DFT results

Formula	Symmetry	System	Method	Remark	Result	lab value
Hf3Au4Sn4	Pmn21	-	DFT (r2SCAN)	-	ΔH_f -0.34 eV atom⁻¹	-
cobalt platinum aluminum telluride Co9PtAl5Te2	I4mm	-	DFT (r2SCAN)	-	ΔH_f -0.25 eV atom⁻¹	-
alpha-bismuth(III) oxide(010) slab	-	slab: large	the study of adsorption in HSE06+D4 (starting from r2SCAN's structures)	-	adsorption energy E_ads of OH calculated using HSE06 with the D4 dispersion correction 1.85 eV	-
zinc titanium nitride (ZnTiN2)	Pna21	-	r2SCAN+rVV10	-	bulk modulus B_0 174 GPa	-
KW3Si6N12	P-62m	-	DFT (r2SCAN)	-	ΔH_f -1.04 eV atom⁻¹	-
tin tungsten oxide Sn4W4O17	P1	-	r2SCAN+U	-	bulk modulus B_0 68 GPa	-
Mg8Si7PoF48	P-1	-	DFT (r2SCAN)	-	calculated density 3.41 g/cm3; ΔE vs. competing phases 21 meV/atom; cohesive energy 4.90 eV atom⁻¹	-
zirconium monochloride (ZrCl)	R-3m	-	r2SCAN+rVV10	-	volume per atom 22.6 Å³/atom	volume 22.37 Å³/atom (diffraction)
K3Yb(OH)6	C2/c	-	DFT (r2SCAN)	the magnetic order is undecided	maximum local magnetic moment 0.93 Bohr magnetons; magnetization 0.06 T; E(lowest non-FM order) − E(FM) 0.0 meV per magnetic atom	-
Ti4Ge7TcF32	Pm	-	r2SCAN+rVV10	the magnetic order is undecided	maximum local magnetic moment 3.38 Bohr magnetons; magnetization 0.09 T; E(lowest non-FM order) − E(FM) 0.0 meV per magnetic atom	-
SnIr2Te2Se	P21	-	r2SCAN+rVV10	-	total magnetic moment per atom 0.00 μB per atom	-
Zn2Mn3O8	P4332	-	r2SCAN+U	-	calculated density 5.13 g/cm3; ΔE vs. competing phases 16 meV/atom	Zn2Mn3O8 (ordered spinel): density 5.06 g/cm³ (X-ray density)
Hf2As4O13	P21	-	DFT (r2SCAN)	-	calculated density 4.77 g/cm3; ΔE vs. competing phases 64 meV/atom; cohesive energy 5.27 eV atom⁻¹	-
Nd4Si4O5N6	P213	-	DFT (r2SCAN)	-	calculated density 5.38 g/cm3; ΔE vs. competing phases 39 meV/atom	-
Nb2TeSe3I4	Pc	-	G0W0 with spin-orbit coupling	-	calculated band gap 1.55 eV	-
tungsten nickel silicide W2Ni3Si	R-3m	(0001) surface plane, slab: large	DFT (r2SCAN)	-	energy of nitrogen adsorption with the regularized-restored SCAN (r²SCAN) functional -1.03 eV	-
zinc beryllium oxide ZnBe6O7	R3	-	hybrid DFT (HSE06)	-	volume per atom 7.4 Å³/atom	-
germanium diselenide (GeSe2)	P42/nmc	-	r2SCAN+rVV10	-	Wulff-averaged surface energy 0.27 J m⁻²; fraction of the Wulff shape covered by the predominant {hkl} family 51 %; flatness of the equilibrium crystal shape 2.88; particle elongation (Gibbs–Wulff construction) 1; sphericity Ψ of the equilibrium particle shape 0.77; formation energy E_f of 5 nm NPs -0.206 eV atom⁻¹	-
Au5Ir3Te6	Cmcm	-	DFT (r2SCAN)	-	G-modulus 17 GPa; elastic modulus (E) 47 GPa	-
aluminum telluride AlTe3	P-3m1	scheme: MBD-FI, parts: layers	HSE06+MBD-FI (on r2SCAN+D4's structures)	-	HSE06+MBD-FI exfoliation energy 12.8 meV Å⁻²	-
tungsten rhenium nitride WRe2N	P-6m2	(0001) surface plane	DFT (r2SCAN)	-	surface energy per unit area 1.55 J m⁻²	-
Fe4Co3Ru intermetallic	R-3m	-	DFT (r2SCAN)	-	total magnetic moment per atom 2.33 μB per atom	-
Mg21Ta10N30	P1	-	DFT (r2SCAN)	-	calculated direct band gap 0.64 eV	-
Ag8PbMg16CdGa6S32	P1	-	r2SCANh	-	volume per atom 22.5 Å³/atom	-